{"compound": "NbZrW2C4", "space_group": "Imma", "system": "Imma configuration, 62% heteroatomic pairs", "method": "PBEsol", "electronic density of states near the Fermi level (within about 0.4 eV) [states/eV per atom]": 0.389, "maximum zone-centre phonon frequency ω_max of the modelled cell [cm-1]": 755.0, "energy relative to the P2/m ordering [meV/atom]": 52.14}
{"compound": "HfPtS4", "space_group": "I41md", "method": "PBEsol+SOC", "electronic density of states near the Fermi level (within about 0.4 eV) [states/eV per atom]": 0.433}
{"compound": "Cu2TlBSe4", "space_group": "Ama2", "method": "PBEsol", "electronic density of states near the Fermi level (within about 0.4 eV) [states/eV per atom]": 0.237}
{"compound": "TaRu6Al5", "space_group": "Cmmm", "method": "PBEsol", "electronic density of states near the Fermi level (within about 0.4 eV) [states/eV per atom]": 0.646, "polycrystalline shear modulus in the Voigt-Reuss-Hill approximation [GPa]": 118.2, "VRH-averaged elastic modulus E [GPa]": 303.1, "ν (Hill average)": 0.282, "polycrystalline longitudinal sound velocity [km/s]": 6.436, "S-wave velocity of the polycrystalline material [km/s]": 3.547}
{"compound": "Ru2In3Pb", "space_group": "Fmmm", "method": "LDA", "electronic density of states near the Fermi level (within about 0.4 eV) [states/eV per atom]": 0.604}
{"compound": "La3YSc2O6", "space_group": "C2/m", "system": "+1% [001] uniaxial strain, lateral dimensions fixed", "method": "r²SCAN", "electronic density of states near the Fermi level (within about 0.4 eV) [states/eV per atom]": 0.334, "strain-induced change in total energy [meV/atom]": 1.150, "stress along the uniaxial loading direction (positive for tension) [GPa]": 2.046}
{"compound": "ZrTa5B6", "space_group": "C2/m", "method": "r²SCAN", "electronic density of states near the Fermi level (within about 0.4 eV) [states/eV per atom]": 0.190}
{"compound": "Pd6AlSb", "space_group": "Amm2", "method": "r2SCAN+SOC", "electronic density of states near the Fermi level (within about 0.4 eV) [states/eV per atom]": 0.427}
{"compound": "ZrTiIr4Cu2", "space_group": "P4/mmm", "system": "at 6 GPa", "method": "r²SCAN", "electronic density of states near the Fermi level (within about 0.4 eV) [states/eV per atom]": 0.695}
{"compound": "L12-ordered CoPt3", "system": "↑↑↓↓ spin order", "method": "LDA (VWN)", "electronic density of states near the Fermi level (within about 0.4 eV) [states/eV per atom]": 1.539, "maximum atom-resolved spin moment [μ_B]": 1.924, "ΔE with respect to the parallel-spin start [meV per Co atom]": 60.81, "measured": "CoPt3 (Cu3Au type, Pm-3m): ordered moment = 1.64 μB (for Co, atomically ordered)"}
{"compound": "MgFeSn", "space_group": "P4/nmm", "system": "parallel spin alignment", "method": "BLYP", "electronic density of states near the Fermi level (within about 0.4 eV) [states/eV per atom]": 0.692, "near-EF spin polarization [%]": -39.46, "maximum atom-resolved spin moment [μ_B]": 2.544}
{"compound": "LiNbIrAl", "space_group": "P4/nmm", "method": "LDA", "electronic density of states near the Fermi level (within about 0.4 eV) [states/eV per atom]": 0.444}
{"compound": "Ca3LaRh4Sn8", "space_group": "Cm", "system": "at 3 GPa", "method": "HISS", "electronic density of states near the Fermi level (within about 0.4 eV) [states/eV per atom]": 0.254}
{"compound": "Ta4CrW3N4", "space_group": "I4mm", "system": "+3% biaxial strain in the (001) plane", "method": "HISS", "electronic density of states near the Fermi level (within about 0.4 eV) [states/eV per atom]": 0.241, "strain-induced change in total energy [meV/atom]": 47.25, "mean biaxial stress (tension positive) [GPa]": 20.41}
{"compound": "Mo3ReS6Te2", "space_group": "Imm2", "method": "rev-vdW-DF2", "electronic density of states near the Fermi level (within about 0.4 eV) [states/eV per atom]": 0.289}
{"compound": "BaSn6", "space_group": "Cmcm", "method": "HSE06", "electronic density of states near the Fermi level (within about 0.4 eV) [states/eV per atom]": 0.272}
{"compound": "C26H12Cl4GaSe14", "space_group": "P21/m", "method": "TM", "remark": "doubtful: the average over energy may be far from the value at the Fermi level itself, and can even change the other way", "electronic density of states near the Fermi level (within about 0.4 eV) [states/eV per atom]": 0.055}
{"compound": "ordered HfSe1.75Te0.25", "space_group": "P3m1", "system": "-4.5% (0001) biaxial strain", "method": "LDA", "electronic density of states near the Fermi level (within about 0.4 eV) [states/eV per atom]": 0.200}
{"compound": "Zr7C3N4", "space_group": "R-3m", "system": "under uniaxial strain of -1.5% in the [11-20] direction", "method": "WC", "electronic density of states near the Fermi level (within about 0.4 eV) [states/eV per atom]": 0.271}
{"compound": "VGe2", "space_group": "Pnma", "method": "optB88-vdW", "electronic density of states near the Fermi level (within about 0.4 eV) [states/eV per atom]": 0.730}
{"compound": "VSn3Se8", "space_group": "P-3m1", "method": "vdW-DF-cx", "electronic density of states near the Fermi level (within about 0.4 eV) [states/eV per atom]": 0.324, "near-EF spin polarization [%]": 64.60, "maximum atom-resolved spin moment [μ_B]": 1.654}
{"compound": "CoNiGa2", "space_group": "P4/mmm", "system": "P4/mmm order with 11% unlike pairs", "method": "vdW-DF", "electronic density of states near the Fermi level (within about 0.4 eV) [states/eV per atom]": 0.540, "near-EF spin polarization [%]": 2.72, "maximum atom-resolved spin moment [μ_B]": 0.232}
{"compound": "LaFeO3", "space_group": "R-3c", "system": "↑↑↓↓ spin order", "method": "SOGGA", "electronic density of states near the Fermi level (within about 0.4 eV) [states/eV per atom]": 0.627, "maximum atom-resolved spin moment [μ_B]": 2.507, "total energy with respect to the ferromagnetically initialised state [meV per Fe atom]": 108.6, "measured": "LaFeO3 (Pnma): ordered moment = 3.77 μB (powder, for Fe, time-of-flight neutron diffraction)"}
{"compound": "La3Ni2N6", "space_group": "I4/mmm", "method": "PBEsol", "remark": "not the ground state; doubtful", "electronic density of states near the Fermi level (within about 0.4 eV) [states/eV per atom]": 0.904}